Hg4Zn4SeS3Te4 in Pm
functional: Stillinger-Weber (force field)
average volume per atom: 26.3 Å^3/atom

Ba4HfTiZr2O12 in I4/mmm
functional: GGA-PBEsol
average volume per atom: 14.0 Å^3/atom

Ge5Si in I-4m2
functional: SevenNet-l3i5 (machine-learned potential)
average volume per atom: 23.1 Å^3/atom

BiSbN2F2 in C2/c
functional: PET-MAD-S 1.6+D3(BJ) (machine-learned potential)
average volume per atom: 14.5 Å^3/atom

Hf4CN3 in C2/m
functional: GGA-PBEsol
average volume per atom: 11.6 Å^3/atom

Ti3Co4Al5 in Pm
functional: r²SCAN
average volume per atom: 13.3 Å^3/atom

actinium nitride (AcN) in P6_3mc
functional: GGA-PBEsol
average volume per atom: 24.2 Å^3/atom

RbSrCO3F in P-6m2
functional: GGA-PBEsol
average volume per atom: 16.4 Å^3/atom
expt.: volume = 16.65 Å³/atom (293 K, diffraction)

palladium (Pd)
functional: MEAM (force field)
average volume per atom: 14.7 Å^3/atom
expt.: volume = 14.75 Å³/atom (diffraction)

fcc La in Fm-3m
functional: LDA
average volume per atom: 31.8 Å^3/atom
expt.: volume = 37.13 Å³/atom (diffraction)

Cs3VCr2F12 in Amm2
functional: PET-OMat-S (machine-learned potential)
average volume per atom: 18.6 Å^3/atom

Lu2AgLiS4 in Pm
functional: PET-OMAD-S (machine-learned potential)
average volume per atom: 20.9 Å^3/atom

Zn2SSe in P3m1
functional: PET-OMat-S+D3(BJ) (machine-learned potential)
average volume per atom: 21.0 Å^3/atom

monoclinic sodium azide
functional: PET-OMat-S (machine-learned potential)
average volume per atom: 15.1 Å^3/atom

indium disilicate (In2Si2O7) in C2/m
functional: MACE-MPA-0 (machine-learned potential)
average volume per atom: 12.4 Å^3/atom
expt.: volume = 11.89 Å³/atom (300 K, diffraction)

Sc4GaN5 in C2/m
functional: SevenNet-0 (machine-learned potential)
average volume per atom: 11.1 Å^3/atom